Computed values

Within DFT (PBEsol), a neutral v_Al center (site 1 of 3) in In2Al3As5 [Cm] (cell size N_atoms = 30) is found to have a calculated largest gap near EF of 0.289 eV and a calculated gap between the highest occupied and lowest unoccupied levels of 0.000 eV.

A neutral Mg vacancy in Mg3ZnO4 [Pm-3m] (32-atom cell) was studied in DFT (PBEsol) (remark: doubtful: the moment doesn't fit the electron count, so bands are partly filled on this k-mesh), where its calculated largest gap near EF equals 2.476 eV and its calculated gap between the highest occupied and lowest unoccupied levels equals 0.000 eV.

A neutral H_i center in monoclinic sodium hydroxide (cell size N_atoms = 24) was studied in HSE06@PBE (remark: doubtful), where its calculated largest gap near EF equals 2.504 eV.

Within r2SCAN meta-GGA, a neutral H_i center in GeSi11 [P3m1] (cell size N_atoms = 48) (remark: doubtful: the moment doesn't fit the electron count, so bands are partly filled on this k-mesh) is found to have a calculated largest gap near EF of 0.250 eV and a calculated gap between the highest occupied and lowest unoccupied levels of 0.000 eV.

Within PBE0, C [Fd-3m] is found to have a calculated largest gap near EF of 6.071 eV and a calculated gap between the highest occupied and lowest unoccupied levels of 6.071 eV. Experiment gives it a band gap of 5.47 eV (diamond II).

Within HSE06 hybrid DFT, hafnium titanate [P-421m] is found to have a calculated largest gap near EF of 3.937 eV and a calculated gap between the highest occupied and lowest unoccupied levels of 3.937 eV. In the lab, HfTiO4 (orthorhombic, Pbcn) shows an optical gap of 3.42 eV (film, as deposited, indirect allowed transition, XPS Hf:Ti 0.48:0.52, optical absorption).

WMoS4 [R3m] was studied in r²SCAN0, where its calculated largest gap near EF equals 2.168 eV and its calculated gap between the highest occupied and lowest unoccupied levels equals 2.168 eV. Experiment gives Mo0.5W0.5S2 (R3m) a band gap of 2.2 eV (nanostructure, 1 layer, 295 K, scanning tunnelling spectroscopy).

A C_N center (site 1 of 8) in GeSi5N8 [Pm] (substitution level 1/16) was studied in HSE06@PBE, where its calculated largest gap near EF equals 2.094 eV, its calculated gap between the highest occupied and lowest unoccupied levels equals 1.704 eV, its net spin magnetic moment per cell equals 1 μ_B and its maximum atom-resolved spin moment equals 0.232 μ_B.

A C_N center (next to 1 Al and 3 In) in InAlN2 [R3m] (substitution level 1/14) was studied in r2SCAN meta-GGA, where its calculated largest gap near EF equals 0.780 eV and its calculated gap between the highest occupied and lowest unoccupied levels equals 0.000 eV. In experiments on Al0.5In0.5N (alloy, wurtzite, P63mc), the optical gap is 2.56 eV (film, sputtered on sapphire, degenerate n-type 10^20-10^21 cm-3, Burstein-Moss shifted).

Within B3LYP, a neutral v_Cl center in rock-salt potassium chloride [Fm-3m] (cell size N_atoms = 32) is found to have a calculated largest gap near EF of 4.759 eV, a calculated gap between the highest occupied and lowest unoccupied levels of 1.314 eV and a maximum atom-resolved spin moment of 0.009 μ_B. Experimentally, undoped KCl (rocksalt, Fm-3m) has a band gap of 8.4 eV.

Within r2SCAN meta-GGA, a Cr_Mn center in MgMnO2 [C2/m] (substitution level 1/8) (remark: doubtful: the run may have ended in a false, metastable or unconverged electronic or spin state) is found to have a calculated largest gap near EF of 1.101 eV and a calculated gap between the highest occupied and lowest unoccupied levels of 0.416 eV.

A neutral v_P center in gallium(III) phosphide [R-3m] (cell size N_atoms = 28) was studied in DFT (PBE), where its calculated largest gap near EF equals 0.462 eV and its calculated gap between the highest occupied and lowest unoccupied levels equals 0.000 eV. In the lab, undoped GaP (phase not stated) shows a band gap of 2.26 eV (near room temperature).

Within PBE0, a neutral v_S center in Cd4SSe2Te [P3m1] (cell size N_atoms = 32) is found to have a calculated largest gap near EF of 1.799 eV and a calculated gap between the highest occupied and lowest unoccupied levels of 1.799 eV.

Within GFN1-xTB (tight binding), S substituting for As in B2NAs [P-4m2] (10% S) (remark: doubtful: it relaxed to a cell whose proportions differ from the given one's by over 8%) is found to have a calculated largest gap near EF of 0.789 eV and a calculated gap between the highest occupied and lowest unoccupied levels of 0.000 eV.

Within SCAN, Zn4SeTe3 [Amm2] is found to have a calculated largest gap near EF of 1.106 eV and a calculated gap between the highest occupied and lowest unoccupied levels of 1.106 eV.

Within DFT-LDA, a Cu_Ni center in zirconium nickel tin half-Heusler (25% Cu doping) is found to have a calculated largest gap near EF of 0.399 eV and a calculated gap between the highest occupied and lowest unoccupied levels of 0.000 eV. Experiment gives undoped ZrNiSn (half-Heusler, F-43m) a band gap of 0.5 eV (single crystal, angle-resolved photoemission spectroscopy).

Within PBE0, monoclinic HfO2 [P21/c] is found to have a calculated largest gap near EF of 6.405 eV and a calculated gap between the highest occupied and lowest unoccupied levels of 6.405 eV. Experimentally, it has a band gap of 5.7 eV (monoclinic).

Within HSE06 hybrid DFT, SiGe [P3m1] is found to have a calculated largest gap near EF of 0.795 eV and a calculated gap between the highest occupied and lowest unoccupied levels of 0.795 eV. In the lab, Si0.5Ge0.5 (alloy, amorphous) shows an optical gap of 1.45 eV (film, hydrogenated a-Si,Ge:H, about 50 at.% Ge, glow discharge, Tauc plot).

A Zn_Al center in aluminium chloride [C2/m] (12.5% Zn doping, -1.5% biaxial strain in the (001) plane) was studied in PBEsol0 (remark: doubtful: the k-mesh, or the interpolation on it, may be too coarse), where its calculated largest gap near EF equals 6.173 eV and its calculated gap between the highest occupied and lowest unoccupied levels equals 0.000 eV.

Within vdW-DF-cx, a Lu_Ca center in Ca2SiCO6 [R32] (substitution level 1/8) is found to have a calculated largest gap near EF of 3.716 eV and a calculated gap between the highest occupied and lowest unoccupied levels of 0.000 eV.

Within DFT (PBEsol), a Cd_Al center (site 1 of 2) in defect chalcopyrite zinc aluminum selenide (substitution level 1/10) is found to have a calculated largest gap near EF of 1.936 eV and a calculated gap between the highest occupied and lowest unoccupied levels of 0.000 eV. Measurements on undoped ZnAl2Se4 (I-4) find a band gap of 3.68 eV (single crystal, 10 K, direct, from A exciton series limit, E||c, excitonic reflection spectra).

A neutral v_O center (site 4 of 4) in Zn3Ta2O8 [C2/c] (cell size N_atoms = 26) was studied in HSE06@PBE, where its calculated largest gap near EF equals 3.024 eV and its calculated gap between the highest occupied and lowest unoccupied levels equals 3.024 eV. In experiments on undoped Zn3Ta2O8 (C2/c), the band gap is 4.5 eV (powder, UV-Vis diffuse reflectance).

Within GFN1-xTB (tight binding), an As_Ge center (site 1 of 9) in Ge3Si [P1] (substitution level 1/27) is found to have a calculated largest gap near EF of 0.213 eV and a calculated gap between the highest occupied and lowest unoccupied levels of 0.000 eV.

Within MS2, GaAlAs2 [P3m1] is found to have a calculated largest gap near EF of 1.247 eV and a calculated gap between the highest occupied and lowest unoccupied levels of 1.247 eV.

Se substituting for P in Al4P3N [P-43m] (1 in 12) was studied in DFT (PBE), where its calculated largest gap near EF equals 0.495 eV and its calculated gap between the highest occupied and lowest unoccupied levels equals 0.000 eV.

Hf2ZrS6 [P-3m1] was studied in r²SCAN+D3(BJ)-ATM, where its calculated largest gap near EF equals 1.248 eV and its calculated gap between the highest occupied and lowest unoccupied levels equals 1.248 eV.

Zn substituting for Al (site 1 of 3) in Al3B5N8 [Cm] (1 in 6) was studied in DFT (PBEsol), where its calculated largest gap near EF equals 2.711 eV and its calculated gap between the highest occupied and lowest unoccupied levels equals 0.000 eV.

CuCrS2 [R3m] was studied in r²SCANh, where its calculated largest gap near EF equals 0.995 eV, its calculated gap between the highest occupied and lowest unoccupied levels equals 0.995 eV and its maximum atom-resolved spin moment equals 3.095 μ_B. Experiment gives it an ordered moment of 2.37 μB (for Cr, by neutron diffraction). Experiment gives CuCrS2 (R3m) a band gap of 0.83 eV (nanostructure, UV-vis-NIR absorption).

InGaAl2O6 [R3] was studied in HSE06@PBE, where its calculated largest gap near EF equals 4.924 eV and its calculated gap between the highest occupied and lowest unoccupied levels equals 4.924 eV.

A Cl_S center in sulvanite-type copper tantalum sulfide [P-43m] (25% Cl doping) was studied in rSCAN, where its calculated largest gap near EF equals 0.556 eV and its calculated gap between the highest occupied and lowest unoccupied levels equals 0.000 eV. Experimentally, undoped Cu3TaS4 (P-43m) has a band gap of 2.75 eV (powder, optical measurement).

A neutral V vacancy in α-V2O5 [Pmmn] (28-atom cell) was studied in DFT-LDA (remark: doubtful: the moment doesn't fit the electron count, so bands are partly filled on this k-mesh), where its calculated largest gap near EF equals 0.706 eV and its calculated gap between the highest occupied and lowest unoccupied levels equals 0.000 eV. In experiments on undoped V2O5 (Pmmn), the band gap is 2.1 eV.

Within r2SCAN meta-GGA, a neutral In-on-Sc antisite in Sc3InN4 [Pm-3m] (32-atom cell) is found to have a calculated largest gap near EF of 0.944 eV and a calculated gap between the highest occupied and lowest unoccupied levels of 0.944 eV.